Calculated properties

Within rev-vdW-DF2, SnReS₄ (P6̄m2) is found to have an average DOS within approximately ±0.2 eV of the Fermi level of 0.384 states/eV per atom. sphalerite (zinc(II) sulfide) ((110)-plane biaxial strain: -1.5%) was studied in Stillinger-Weber (force field), where its volume per atom equals 19.5 Å³ per atom. In experiments on unstrained ZnS (F-43m), the volume is 19.09 Å³/atom (diffraction). MnPt₅Ni₆ (P4/mmm) was studied in DFT-r2SCAN (remark: doubtful: two programs disagree under PBEsol), where its magnetic moment per atom equals 0.90 μ_B/atom. TaN (P-62m) (-3% biaxial strain in the (0001) plane) was studied in DFT-r2SCAN (remark: doubtful), where its average DOS within approximately ±0.2 eV of the Fermi level equals 0.079 states/eV per atom. L12 TiPd3 (Pm-3m) was studied in rSCAN, where its average Fermi velocity equals 2.668 10⁵ m/s, its G_VRH equals 95.13 GPa, its VRH-averaged elastic modulus E equals 246.4 GPa, its C11 equals 290.5 GPa, its C12 equals 155.7 GPa and its C44 equals 119.8 GPa. TaMoN₂ (P6₃/mmc) was studied in DFT-r2SCAN, where its a equals 2.899 Å, its unit-cell edge length c equals 11.48 Å, its volumetric mass density equals 12.12 g/cm3, its nearest-neighbor distance averaged over all atoms equals 2.197 Å, its shortest Mo nearest-neighbour distance equals 2.221 Å and its d_max from Mo to its first coordination shell equals 2.221 Å. Within MACE-MPA-0 (machine-learned potential), silicon dioxide (C2/c) is found to have a volume per atom of 15.8 Å³ per atom. In experiments on it, the volume is 17.22 Å³/atom (diffraction). Within AM05, Au₂BiScO₄ (P3̄m1) ((0001)-plane biaxial strain: -1.5%) is found to have a volume per atom of 15.6 Å³ per atom. Within DFT (LDA), Tl3Ge (P63/mmc) (remark: doubtful) is found to have an average DOS within approximately ±0.2 eV of the Fermi level of 0.548 states/eV per atom. Within optB88-vdW, AgZn₃ (P6̄m2) ((0001)-plane biaxial strain: +1.2%) (remark: doubtful) is found to have an average DOS within approximately ±0.2 eV of the Fermi level of 0.236 states/eV per atom, an average Fermi velocity of 11.56 10⁵ m/s and a strain energy E_s of 1.524 meV per atom. Mn₂FeTe₃ (R32) ((0001) biaxial strain, ε_∥ = -2.25%, ε_⊥ = 0) was studied in DFT-PBE, where its average DOS within approximately ±0.4 eV of the Fermi level equals 1.033 states/eV per atom, its spin polarization ratio near the Fermi energy equals -39.72 %, its max. atomic spin moment m_s equals 3.472 Bohr magnetons and its average in-plane stress (tensile positive) equals -2.881 GPa. ordered Hg₀.₅Zn₀.₅Te (R3m) ((112̄0) biaxial strain, ε_∥ = +3.6%, ε_⊥ = 0) was studied in DFT-PBE, where its strain energy E_s equals 21.30 meV per atom and its average in-plane stress (tensile positive) equals 2.694 GPa.